Experimentally, unstrained GaN (P63mc) has a volume of 11.52 Å³/atom (diffraction). PET-OMat-S (machine-learned potential) gives wurtzite gallium nitride (+1.5% strain applied along the [112̄0] axis) a volume of 11.9 Å³ per atom.

MACE-MPA-0+D3(BJ) (machine-learned potential) gives NaBiZr2O6 (space group R3) (+2% biaxial strain in the (10-10) plane) a volume of 14.2 Å³ per atom.

MACE-MPA-0 (machine-learned potential) gives monoclinic HfNbO₄ (space group No. 14) a volume of 12.5 Å³ per atom.

PBEsol gives orthorhombic PdFe₂ (space group No. 71) a volume of 12.7 Å³ per atom.

Experiment gives ZnSe (P63mc) a volume of 22.39 Å³/atom (diffraction). Stillinger-Weber (force field) gives wurtzite zinc selenide a volume of 22.8 Å³ per atom.

In the lab, V2O5 (Pmmn) at ambient pressure shows a volume of 12.80 Å³/atom (292 K, diffraction). PET-MAD-S 1.6 (machine-learned potential) gives V2O5 (space group Pbam) (at 10 GPa) a volume of 10.4 Å³ per atom.

Experimentally, WO3 (P6/mmm) has a volume of 14.99 Å³/atom (diffraction). PBE gives hexagonal tungsten trioxide (space group No. 191) a volume of 15.3 Å³ per atom.

PET-MAD-S 1.6 (machine-learned potential) predicts that orthorhombic BaLaLi₁₀ (space group No. 47) (remark: doubtful: it relaxed to a cell whose proportions differ from the given one's by over 8%) has a volume of 26.5 Å³ per atom.

PBE predicts that monoclinic Ga₂AlAs₂Sb (space group No. 8) (-0.75% strain applied along the [001] axis) has a volume of 25.5 Å³ per atom.

rigid-ion Morse (force field) predicts that tetragonal BST50 (space group No. 123) ((110) plane strained biaxially by +1.2%) has a volume of 12.6 Å³ per atom.

PBEsol predicts that trigonal CoPd (space group No. 156) (+1.5% strain applied along the [11̄00] axis) has a volume of 12.8 Å³ per atom.

PBE predicts that trigonal ordered In₀.₅Al₀.₅P (space group No. 156) ((0001) plane strained biaxially by -0.5%) has a volume of 23.4 Å³ per atom.